DFT results

SnGe3Si6 (I-4m2, No. 119) (-1% uniaxial strain parallel to [110]) was studied in HSE06, where its mean atomic volume equals 22.1 Å^3/atom.

Bi4SSeTe4 (Pm, No. 6) was studied in rev-vdW-DF2 (remark: doubtful: it includes the strain energy of another functional's geometry), where its enthalpy of formation equals -0.27 eV per atom.

Mg4SeTe3 (R3m, No. 160) (ε_biax = -2.4% in the (0001) plane) was studied in PBEsol (remark: without LO-TO splitting), where its top zone-centre optical mode equals 313 cm⁻¹.

CuPt5 (Cmmm, No. 65) was studied in r²SCAN, where its lowest optical-branch frequency at the BZ center (negative for an imaginary mode) equals 93.07 cm⁻¹.

AlInSb2 (P-4m2, No. 115) (ε_biax = +2% in the (001) plane) was studied in PBEsol+SOC, where its mean atomic volume equals 32.4 Å^3/atom.

In experiments on BiVO4 (Pbcn), the volume is 13.44 Å³/atom (diffraction). tetragonal scheelite BiVO4 (I41/a) was studied in CAM-B3LYP, where its mean atomic volume equals 12.7 Å^3/atom.

Within AM05, MgAgCu (P4/nmm) is found to have a mean atomic volume of 15.6 Å^3/atom.

CdCaBr2 (R-3m, No. 166) was studied in LDA, where its mean atomic volume equals 32.2 Å^3/atom.

Within MACE-MPA-0 (machine-learned potential), MnRb2I4 (I4/mmm, No. 139) (ε_biax = -0.75% in the (001) plane) is found to have a frequency of the highest optical mode at Γ in the computed cell of 148.7 cm⁻¹, a strain energy per atom of 0.499 meV atom⁻¹ and an average of the two in-plane principal stresses (tension taken as positive) of -0.240 GPa.

Within HSE06, Lu6As2PSb3 (C2/m) is found to have a DOS near E_F (about ±0.4 eV) of 0.107 states/eV per atom.

Ag3AsS4 (silver tetrathioarsenate) (Pmn2_1, No. 31) was studied in r²SCAN, where its lowest optical-branch frequency at the BZ center (negative for an imaginary mode) equals 25.56 cm⁻¹.

ZnIrBa2O6 (Fm-3m, No. 225) was studied in r²SCAN (remark: not the ground state), where its lowest optical-branch frequency at the BZ center (negative for an imaginary mode) equals 120.7 cm⁻¹.

Within PBEsol, Ba2SrRe2O8 (R-3m) (remark: not the ground state) is found to have an enthalpy of formation of -2.08 eV per atom.

Ir2HfLa (P4/mmm, No. 123) was studied in RPA@r²SCAN, where its enthalpy of formation equals -0.72 eV per atom.

InAlB2As4 (Pmm2) (on the lattice of InAlB2P4) was studied in HSE06, where its calculated energy band gap equals 0.69 eV.

Within WC, Au2InSb (R-3m, No. 166) is found to have a DOS near E_F (about ±0.2 eV) of 0.444 states/eV per atom and a Fermi velocity averaged over the Fermi surface of 10.94 10⁵ m/s.

Within SCAN, Cd2Mg2CsP3 (P4mm, No. 99) is found to have a conduction-band effective mass of 0.31 m0.

Within vdW-DF-cx, WRuIr2 (P4/mmm) is found to have an enthalpy of formation of -0.27 eV per atom.

Within r²SCAN, WIn6O12 (R-3, No. 148) (ε_biax = +1.5% in the (0001) plane) is found to have a strain energy per atom of 4.509 meV atom⁻¹ and an average of the two in-plane principal stresses (tension taken as positive) of 3.807 GPa.

In experiments on unstrained Mg2SiO4 (ringwoodite, Fd-3m), the density is 3.56 g/cm³. In experiments on unstrained Mg2SiO4 (γ (spinel), Fd-3m), a = 8.06 Å. ringwoodite (dimagnesium silicate) (-1.5% uniaxial strain parallel to [111]) was studied in r²SCAN, where its cell parameter a equals 8.029 Å, its mass density equals 3.611 g/cm^3, its mean distance to the closest neighbouring atom equals 1.771 Å, its shortest bond length from Si to its first coordination sphere equals 1.659 Å, its maximum first-shell bond length around silicon equals 1.663 Å and its average strain perpendicular to the loading direction equals 0.325 %.

cubic perovskite HfSnO3 was studied in PBEsol, where its enthalpy of formation equals -2.43 eV per atom.

Within TASK, CaB2HfO6 (R-3c, No. 167) (ε_biax = -3.6% in the (0001) plane) is found to have a calculated energy band gap of 6.55 eV.

ZnMgSe2 (I-42d, No. 122) was studied in PET-OMat-S (machine-learned potential), where its Hill-averaged shear modulus G_H equals 21.14 GPa, its VRH-averaged elastic modulus E equals 55.57 GPa, its second-order elastic constant C11 equals 68.17 GPa, its second-order elastic constant C12 equals 41.05 GPa, its second-order elastic constant C13 equals 41.17 GPa and its second-order elastic constant C33 equals 66.62 GPa.

Within r²SCAN, AgMgAsO4 (Cmcm, No. 63) (remark: without LO-TO splitting) is found to have a top zone-centre optical mode of 888 cm⁻¹.